Simulation summary

At the WC level, ordered Al<sub>0.25</sub>Ga<sub>0.75</sub>N (P-43m) (remark: doubtful: it includes the strain energy of another functional's geometry) shows an energy of mixing from GaN and AlN in the F-43m structure of 0.880 meV/atom.

According to r²SCAN+SOC, V<sub>Ti</sub><sup>×</sup> (site 2 of 4) in ordered Zr<sub>0.25</sub>Ti<sub>1.75</sub>N (Amm2) (24-atom cell, from the pure elements) (remark: doubtful: it includes the strain energy of another functional's geometry) has a defect formation energy of 3.74 eV.

According to r2SCAN, Nb2Mo4IrPt (Pm) has a density of states within about 0.4 eV of the Fermi level of 0.990 states/eV per atom.

At the r²SCAN+D3(BJ) level, F<sub>O</sub> in ilmenite-type NbLiO<sub>3</sub> (1 in 24) (remark: doubtful: it includes the strain energy of another functional's geometry) shows a substitution energy of 0.40 eV.

According to PBE, a neutral Ta-on-Hf antisite (site 2 of 2) in Hf2TaS5Se (P3m1) (36-atom cell, from the pure elements) (remark: doubtful: it includes the strain energy of another functional's geometry) has a defect formation energy of 1.73 eV.

According to SevenNet-l3i5 (machine-learned potential), MnFeNi2 (P4/mmm) has an energy of formation of -0.05 eV/atom.

According to PBE, B2 CuSc (Pm-3m) has a lattice constant a of 3.259 Å. Measurements on it find a = 3.257 Å (experimental lattice constant quoted from earlier work).

According to SevenNet-0+D3(BJ) (machine-learned potential), the (100) surface of LaTeF (P4/nmm) (10.6 Å film) has a surface energy of 0.85 J/m2.